DFT results

Calculations on ZrSiO4 (I41/amd) with r²SCAN+D4 yield a volume of 11 Å³/atom. When it is measured, the volume is 10.86 Å³/atom (diffraction). Calculations on PrMgZn2 (Fm-3m) with DFT-PBE yield a volume of 22 Å³/atom. Calculations on Li₄O₃Rb₂ (C2/m, no. 12) with r²SCAN+rVV10 yield a volume of 15 Å³/atom. Calculations on Cu₄Li₉Nd₃ (P4/mmm, no. 123) with DFT-r2SCAN yield a volume of 20 Å³/atom.